First-principles data

Task: estimate the r2SCAN+rVV10 result for the (103) LaZnPO surface [P4/nmm, No. 129] (remark: may be polar).
Answer: specific surface energy 1.13 J m-2

Task: estimate the G₀W₀@r2SCAN result for Sc2S [P4/nmm].
Answer: τe at 2 eV (G₀W₀) 2.88 fs, single-shot GW inelastic MFP of excited electrons at 2 eV 0.7 nm, single-shot GW inelastic MFP of excited electrons at 5 eV 0.3 nm, inelastic lifetime τ of 2 eV holes in the G0W0 approximation 1.3 fs and inelastic scattering length of holes at 2 eV in the G0W0 approximation 0.6 nm

Task: estimate the r2SCAN result for the (331) surface of Ir6Al2B [Fm-3m].
Answer: specific surface energy 2.43 J m-2

Task: estimate the r2SCAN result for the (100) Pd2In surface [Pnma, No. 62].
Answer: work function 4.30 eV

Task: estimate the r2SCAN result for Cu2InAlTe4 [I-4, No. 82].
Answer: shear modulus G 24 GPa and Young's modulus of elasticity 63 GPa

Q: What does G₀W₀@r2SCAN, with spin-orbit coupling where it matters, at 300 K give for Ag2HgGeS4 [Pna21, No. 33]?
A: The G0W0 electron density-of-states effective mass is 0.15 mₑ.

Q: What does HSE06, on the structure from r2SCAN+U give for BaCo2(PO4)2 [P-3, No. 147]?
A: The optical dielectric constant ε∞ calculated with HSE06 is 2.60.

Task: estimate the HSE06 with independent particles, at long wavelengths result for BaMnBiF [P4/nmm, No. 129].
Answer: HSE06 independent-particle birefringence in the long-wavelength limit 0.221 and zero-frequency refractive index n(0) from HSE06 bands in the IPA 2.77

Task: estimate the PBEsol, Reuss's bound at 300 K result for chalcopyrite copper aluminum disulfide.
Answer: BR (300 K, PBEsol) 87.9 GPa
Measurements on it find a bulk modulus of 94 GPa (chalcopyrite).

Q: What does HSE06 give for Mg2CdTe3 [Cc]?
A: The cell volume per atom is 34.3 Å^3/atom.

Q: What does r2SCAN+rVV10 give for HfSn2 [P6/mmm]?
A: The ΔHf is 0.04 eV/atom.

Q: What does r2SCAN give for CaMg4Sn2 [P42/mnm, No. 136]?
A: The cell volume per atom is 25.3 Å^3/atom.

Task: estimate the r2SCAN+rVV10 result for the (100) GeSbSe surface [C2/m, No. 12].
Answer: ionization potential 4.77 eV

Q: What does r2SCAN give for the (021) surface of La2Pt4Al3 [Cmce]?
A: The specific surface energy is 1.25 J m-2.

Q: What does r2SCAN give for Zr3Be2B4 [C2/m, No. 12]?
A: The shear modulus G is 182 GPa and the Young's modulus of elasticity is 417 GPa.

Q: What does HSE06 give for AuScO2 [R-3m, No. 166]?
A: The lattice contribution to the thermal conductivity at 300 K, maximum over all directions (Boltzmann transport, HSE06) is 28.74 W/(m K).

Task: estimate the r2SCAN result for Zr3Ni3Sb4 [I-43d, No. 220].
Answer: crystallographic density Dx 8.27 g/cc, decomposition energy (negative if stable) 17 meV atom⁻¹ and E_coh 4.82 eV/atom

Task: estimate the HSE06 result for Ba2PbO3 [P21/c, No. 14].
Answer: computed Eg 3.51 eV

Q: What does DD-r2SCANH with spin-orbit coupling give for ScInS3 [R3c, No. 161]?
A: The energy by which the lowest direct gap exceeds the band gap with the DD-r2SCANH functional is 0.00 eV.

Task: estimate the B3LYP result for BaZnO2 [P3121].
Answer: cell volume per atom 17.4 Å^3/atom
When it is measured, the volume is 17.00 Å³/atom (diffraction).

Task: estimate the r2SCAN+rVV10, from the optical spectrum result for Ir7Pt [R-3m, No. 166].
Answer: ħω_p (Drude) 8.59 eV

Q: What does r2SCAN+rVV10 give for RbAlP [C2/m, No. 12]?
A: The computed Eg is 0.88 eV.

Task: estimate the r2SCAN result for CsMgScS3 [Cmcm, No. 63].
Answer: crystallographic density Dx 3.12 g/cc, decomposition energy (negative if stable) 34 meV atom⁻¹ and E_coh 4.40 eV/atom

Task: estimate the r2SCAN result for the (0001) SnV6O12 surface [R-3, No. 148].
Answer: specific surface energy 0.93 J m-2

Task: estimate the r2SCAN result for hafnium oxide [P42/nmc, No. 137].
Answer: BTE-calculated LTC along the a axis at 300 K using r2SCAN 4.14 W/(m K), κ_lat,b (300 K, BTE, r2SCAN) 4.14 W/(m K), κph ∥ c (300 K, BTE, r2SCAN) 3.47 W/(m K), phonon MFP at 50% of cumulative κL at 300 K from the Boltzmann transport equation with r2SCAN 1.5 nm, r2SCAN-BTE orientationally averaged lattice thermal conductivity at 300 K in the isotopically pure limit 3.92 W/(m K) and four-phonon scattering fraction for heat-carrying modes at 300 K from the Boltzmann transport equation with r2SCAN 16.5 %
In experiments on HfO2 (phase not stated), the thermal conductivity is 1.67 W/(m K) (311 K) and the thermal conductivity is 1.14 W/(m K) (298 to 698 K).

Q: What does r2SCAN give for Ta4Al3 [P6/mmm]?
A: The shear modulus G is 98 GPa and the Young's modulus of elasticity is 249 GPa.

Task: estimate the r2SCAN result for zinc blende ZnSe.
Answer: high-frequency relative permittivity 6.40, lowest zone-centre optical mode frequency 204 cm⁻¹, highest zone-centre phonon wavenumber with the longitudinal-optical (LO) correction 248 cm⁻¹ and average polar-mode frequency ⟨ω⟩ 204 cm⁻¹
In the lab, it shows an electronic permittivity of 5.7.

Task: estimate the derived from AMSET without the carriers' screening of phonons (r2SCAN's bands fitted to HSE06's, with spin-orbit coupling), and from the phonons' Boltzmann equation (r2SCAN) result for Mg3SeS2 [Cc, No. 9].
Answer: figure of merit zT at 900 K and optimal hole doping, with κl scaled from its 300 K value 0.075

Q: What does r2SCAN give for the (010) surface of CeTeO5 [C2/c]?
A: The specific surface energy is 0.90 J m-2.

Q: What does r2SCAN give for Ta4CN3 [Pm-3m]?
A: The crystallographic density Dx is 15.04 g/cc, the decomposition energy (negative if stable) is 284 meV atom⁻¹, the E_coh is 7.63 eV/atom and the density of states at the Fermi energy is 0.39 per eV per atom.

Task: estimate the r2SCAN result for Cu2HfGa [P63/mmc, No. 194].
Answer: cell volume per atom 14.8 Å^3/atom

Task: estimate the r2SCAN with independent particles and HSE06's gap, where absorption reaches 1 per μm result for silver bismuth tungstate [C2/m, No. 12] (remark: by direct transitions alone, 0.15 eV above the indirect gap).
Answer: absorption onset (α = 1 μm⁻¹) 4.12 eV